According to r²SCAN, CdV<sub>2</sub>C in P6<sub>3</sub>/mmc has an incompressibility of 135 GPa. According to PBEsol, ZrScN<sub>2</sub> in P4/mmm has a density of 5.96 g/cm^3, an energy relative to competing phases of -7 meV per atom and a DOS(E<sub>F</sub>) of 0.22 per eV per atom. According to r²SCAN, Ga<sub>2</sub>Sc in Cmmm has an incompressibility of 82 GPa. According to r²SCAN, Co3Sn7 in Im-3m has a V/N of 19 A^3/atom. According to RPBE, the (11-2) face of Bi<sub>5</sub>InCd<sub>2</sub> in Cm has a surface energy σ of 0.2 J/m². According to r²SCAN+rVV10, TaMoReS6 in P1 has a formation energy from the elements of -1.0 eV atom⁻¹. At the r²SCAN level, the (11-20) face of W<sub>8</sub>Nb in R-3 shows a surface energy σ of 3.6 J/m². At the r²SCAN+rVV10 level, MgBaTe<sub>2</sub>O<sub>7</sub> in Ama2 shows a density of 5.74 g/cm^3, an energy relative to competing phases of -8 meV per atom and a cohesive energy E<sub>c</sub> of 4.65 eV atom⁻¹. According to r²SCAN, ZrMoSb4 in Cm has a V/N of 23 A^3/atom. At the r²SCAN level, BaCO<sub>3</sub> in R3m shows a V/N of 15 A^3/atom. Experiment gives BaCO3 (Pnma) a volume of 15.19 Å³/atom (diffraction). According to r²SCAN, the (40-1) face of AgSc<sub>3</sub>N in C2/c has an E<sub>vac</sub> − E<sub>F</sub> of 3.0 eV. According to the study of adsorption in HSE06 (starting from r²SCAN's structures), the (10-1) face of ZnBa<sub>2</sub>O<sub>3</sub> in C2/c has an energy of fluorine adsorption with the Heyd–Scuseria–Ernzerhof (HSE06) functional of 0.35 eV. According to r²SCAN+U, Gd2V2O7 in P-1 has a formation energy from the elements of -3.1 eV atom⁻¹. According to HSE06, kesterite SnMgCu<sub>2</sub>Se<sub>4</sub> has a calculated E<sub>g</sub> of 1.0 eV. At the r²SCAN level, GaCo<sub>5</sub>Mn<sub>4</sub> in P4/mmm (elements: Co and Mn) shows a lowest Co–Mn antisite pair formation energy of -0.54 eV. According to r²SCAN, the (10-13) surface of MnFeGa in P63/mmc has a surface energy σ of 1.7 J/m². According to r²SCAN, the (101) face of Li<sub>3</sub>NaGeO<sub>4</sub> in I4/m has a surface energy σ of 0.8 J/m². At the r²SCAN level, Sn<sub>4</sub>RuMn in I422 (remark: with spin-orbit coupling) shows an energy relative to competing phases of 41 meV per atom. According to r²SCAN+D4, α-GeS has a calculated E<sub>g</sub> of 1.3 eV. Measurements on it find a band gap of 1.6 eV. According to r²SCAN+rVV10, Sn<sub>16</sub>In<sub>31</sub>AuS<sub>16</sub> in P1 has a shear elastic modulus of 17 GPa and an elastic modulus of 45 GPa. According to r²SCAN, MoNb<sub>5</sub> in C2/m has a formation energy from the elements of 0.0 eV atom⁻¹. According to r²SCANh, Al<sub>15</sub>PdZn<sub>8</sub>O<sub>32</sub> in C2/m (remark: the magnetic order is undecided) has a total magnetic moment per atom of 0.0 Bohr magnetons per atom. At the r²SCAN+rVV10 level, Pt<sub>2</sub>HgS<sub>3</sub> in R-3m shows a total magnetic moment per atom of 0.0 Bohr magnetons per atom. At the r²SCAN+rVV10 level, LiAl5O8 in F-43m shows a shear elastic modulus of 125 GPa and an elastic modulus of 310 GPa.